First-principles data

crystal	space group	case	method	remark	result	measured
CaMg₂P₂	P3̄m1	-	PBEsol	-	Debye temperature from elastic constants 510.3 K	-
Zr4RhIn	P4/mmm	-	HSE06	without LO-TO splitting	top zone-centre optical mode 233 1/cm	-
vanadium diboride	R3̄m	-	r2SCAN-L	-	V/N 8.3 Å3/atom	VB2 (P6/mmm): volume 7.93 Å³/atom (295 K, diffraction)
Al6PAs5	C222	-	PBEsol	-	formation enthalpy -0.46 eV atom⁻¹	-
RhGaS	Pmn2₁	uniaxial [010] strain of +2%, laterally clamped	r2SCAN	-	calculated Eg (direct) 0.682 eV	-
Ni₃S	Cmcm	-	PBEsol	-	V/N 11.2 Å3/atom	-
RuIrGa₂	P4/mmm	-	PET-MAD-S 1.6 (machine-learned potential)	-	formation enthalpy -0.44 eV atom⁻¹	-
TiSn3S8	R-3m	-	PET-MAD-S 1.6 (machine-learned potential)	without LO-TO splitting	top zone-centre optical mode 345 1/cm	-
W2CSi	Pmm2	-	HSE06	-	average DOS within approximately ±0.2 eV of the Fermi level 0.317 states/eV per atom; Fermi velocity averaged over the Fermi surface 5.003 10⁵ m/s; polycrystalline shear modulus in the Voigt-Reuss-Hill approximation 119.8 GPa; Young's modulus (Voigt–Reuss–Hill average) 313.7 GPa; ν_VRH 0.309; longitudinal wave velocity of the polycrystalline aggregate 5.766 km s⁻¹	-
CsRb₂MgCl₅	Immm	constrained to the CsRb₂MgBr₅ lattice	AM05	-	calculated band gap 4.28 eV	-
Cu₃In	Pm3̄m	-	LDA	-	V/N 13.1 Å3/atom	-
YAgSe₂	P2/m	-	rMS-RPBEl	-	V/N 26.8 Å3/atom	-
Ba2Au	Amm2	-	HSE06	doubtful: it includes the strain energy of another functional's geometry	formation enthalpy -0.46 eV atom⁻¹	-
MoCo₂	Cmcm	-	PBEsol	-	lowest optical phonon frequency at Γ (imaginary shown as negative) 126.7 1/cm	-
La₂CaSnO₆	R3̄	-	PBEsol	-	crystallographic density Dx 6.144 g/cm3; nearest-neighbor distance averaged over all atoms 2.149 angstrom; cell length a 5.944 angstrom; cell length c 14.11 angstrom; Ca-site bond length averaged over the 6 nearest neighbours 2.290 angstrom	-
In₃Ga₂P₂Sb₃	R3m	constrained to the In₃Al₂P₂Sb₃ lattice	r2SCAN	doubtful: differences from other cells or methods may come from unequal k-meshes, smearings or other settings	lowest optical phonon frequency at Γ (imaginary shown as negative) 27.58 1/cm	-
HfNbN₂	Pmma	-	HSE06	-	formation enthalpy -1.45 eV atom⁻¹	-
Ag₂Cu₂TiTe₄	I4̄2m	-	mBEEF	-	calculated band gap 1.16 eV	-
LiYS₂	I4₁/amd	-	HSE06	-	lowest optical phonon frequency at Γ (imaginary shown as negative) 96.80 1/cm	-
Si7C	Pmm2	-2.4% uniaxial strain along [010]	PET-MAD-S 1.6 (machine-learned potential)	-	strain energy 6.107 meV/atom; tension-positive uniaxial stress -4.628 GPa	-
RbCdP	P6₃/mmc	-	r2SCAN	-	lowest optical phonon frequency at Γ (imaginary shown as negative) 46.83 1/cm	-
LaPdAuZn	R3m	-	r2SCAN	-	V/N 21.4 Å3/atom	-
NbRu₅	Cmmm	-	HSE06	-	calculated band gap 0.00 eV	-
Lu₂ZrIn	P4/mmm	-	PBEsol	-	average DOS within approximately ±0.2 eV of the Fermi level 0.944 states/eV per atom; Fermi velocity averaged over the Fermi surface 3.232 10⁵ m/s; polycrystalline shear modulus in the Voigt-Reuss-Hill approximation 42.09 GPa; Young's modulus (Voigt–Reuss–Hill average) 105.4 GPa; elastic tensor component C11 122.3 GPa; elastic tensor component C12 24.59 GPa	-
CdHg₂Zn₂Se₅	R3m	-	SevenNet-0 (machine-learned potential)	-	K0 46 GPa	-
ScInBiO₂	I4mm	+2.4% (001) biaxial strain	PBEsol	-	calculated band gap 0.00 eV	-
LiMoOsAl	F4̄3m	under biaxial strain of +2.4% in the (001) plane, other dimensions fixed	HSE06	without LO-TO splitting	top zone-centre optical mode 460 1/cm	-
Ru₂Ni₃Ag	P4/mmm	constrained to the Fe₂Ni₃Ag lattice	PBEsol	-	nearest-neighbor distance averaged over all atoms 2.497 angstrom; Ru-site bond length averaged over the 12 nearest neighbours 2.521 angstrom	-
BeZnSi₂P₄	I4̄	-	r2SCAN	-	K0 97 GPa	-
Ta₅W	P3̄m1	-	MS-PBEl	-	average DOS within approximately ±0.2 eV of the Fermi level 1.108 states/eV per atom	-
Sb₄O₂S₂TeSe	Cm	uniaxial [010] strain of +2%, laterally clamped	rVV10	without LO-TO splitting	top zone-centre optical mode 533 1/cm	-
kesterite-type copper zinc germanium sulfide	-	-	PET-OMAD-S (machine-learned potential)	-	V/N 18.2 Å3/atom	-